Computed values

DFT (r2SCAN) run on Zr₂Lu₂O₇ (C2/m) finished: bulk modulus of elasticity = 98.3 GPa
r2SCAN+rVV10 run on VPd₃Se₄ (P-43m) finished: bulk modulus of elasticity = 35.8 GPa
DFT (r2SCAN) run on Au₄TiHf (P4/mmm) finished: bulk modulus of elasticity = 161 GPa
DFT (r2SCAN) run on Au2B2SeS3 (C2) finished: bulk modulus of elasticity = 91.3 GPa
DFT (r2SCAN) run on CuSr₂SbS₅ (Cmc2₁) finished: bulk modulus of elasticity = 44.5 GPa
DFT (r2SCAN) run on zirconium pyroarsenate (C2/c) finished: bulk modulus of elasticity = 76.0 GPa
DFT (r2SCAN) run on KYF4 (P31) finished: bulk modulus of elasticity = 55.0 GPa
DFT (r2SCAN) run on cubic SrRuO3 (Pm-3m) finished: bulk modulus of elasticity = 175 GPa; vs measured: SrRuO3 (Pnma): bulk modulus 171.7 GPa (polycrystal, 97% dense, ultrasonic pulse-echo)
DFT (r2SCAN) run on In₂AgMgSc₄ (R-3m) finished: bulk modulus of elasticity = 72.4 GPa
DFT (r2SCAN) run on Zr6MoTe2 (P-62m) finished: bulk modulus of elasticity = 114 GPa
DFT (r2SCAN) run on RuCrVNb (P4mm) finished: bulk modulus of elasticity = 164 GPa
DFT (r2SCAN) run on indium niobate (Pnc2) finished: bulk modulus of elasticity = 163 GPa; vs measured: InNbO4 (P2/c): bulk modulus 179 GPa (powder, synchrotron X-ray diffraction under pressure)